When a (100) film of In6Al (about 12 Å thick) is calculated with DFT-PBEsol, the average DOS within approximately ±0.2 eV of the Fermi level is 0.493 states/eV per atom.
When the Cd$_{\mathrm{In}}$ defect (next to 2 As and 2 Sb) in In$_4$AsSb$_3$ in No. 38 (Cd doping level: 12.5%) is calculated with DFT-r2SCAN, the a-axis lattice constant is 4.550 angstrom, the lattice constant b is 9.078 angstrom, the lattice constant c is 12.88 angstrom, the average distance from the impurity site to the 4 nearest atoms is 2.752 angstrom and the atomic volume change ΔΩ/Ω$_0$ is -0.820 %.
When La$_2$Pd$_2$Cd in No. 127 is calculated with DFT-PBEsol, the formation energy from the elements is -0.73 eV/atom.
We ran DFT-PBE on the neutral V$_{\mathrm{N}}$ defect (site 1 of 8) in GeSi$_5$N$_8$ in No. 6 (calculated in a cell of 28 atoms) (remark: doubtful) and found that its calculated widest band gap in the vicinity of the Fermi level is 1.116 eV.
We ran MACE-MPA-0 (machine-learned potential) on Sn$_2$SiGeO$_8$ in No. 71 and found that its G$_{VRH}$ is 113.0 GPa, its Hill Young's modulus E$_H$ is 286.4 GPa, its frequency of the highest optical mode at Γ in the computed cell is 777.2 1/cm and its alloy formation enthalpy from the Cmmm parent compounds SnGeO$_4$ and SnSiO$_4$ is 2.444 meV/atom.
We ran DFT-r2SCAN on CrGe$_2$Se$_2$S in No. 71 and found that its formation energy from the elements is -0.30 eV/atom.
We ran DFT-PBEsol on Pt2Mo-type VNi$_2$ and found that its a-axis lattice constant is 2.502 angstrom, its lattice constant b is 3.523 angstrom, its lattice constant c is 7.520 angstrom, its crystal density is 8.435 g/cm^3, its mean distance to the closest neighbouring atom is 2.491 angstrom and its closest atom–atom distance is 2.488 angstrom. Experimentally, it has a = 2.559, b = 3.549, c = 7.641 Å (diffraction, on the paper's own axes).
When the neutral Ga$_{\mathrm{As}}$ defect (next to 1 Ga and 3 In) in In$_4$Ga$_3$As$_7$ in No. 1 (calculated in a cell of 28 atoms) is calculated with DFT-PBEsol, the net spin magnetisation per cell is 0.002 Bohr magnetons and the maximum site-projected spin moment is 0.000 Bohr magnetons.
When a film, in (001) orientation, of NaCl (about 14 Å thick, with potassium in place of the outermost sodium) is calculated with DFT (LDA), the ionisation energy is 5.42 eV.
We ran PET-OMat-S+D3(BJ) (machine-learned potential) on the Si$_{\mathrm{In}}$ defect in ScZnInO$_4$ in No. 160 (1/4 substitution) and found that its substitution energy E$_{sub}$ is -0.54 eV.
When InAlS$_3$ (11-20) in No. 161 (9.5 Å thick layer) is calculated with DFT-PBE, the ionisation energy is 6.18 eV.
We ran DFT-r2SCAN on a free-standing 2D crystal of Sn$_3$H (fluorine replacing the outermost hydrogen) (remark: doubtful: the k-points may have missed a band edge, or a crossing of bands) and found that its ionisation energy is 7.03 eV.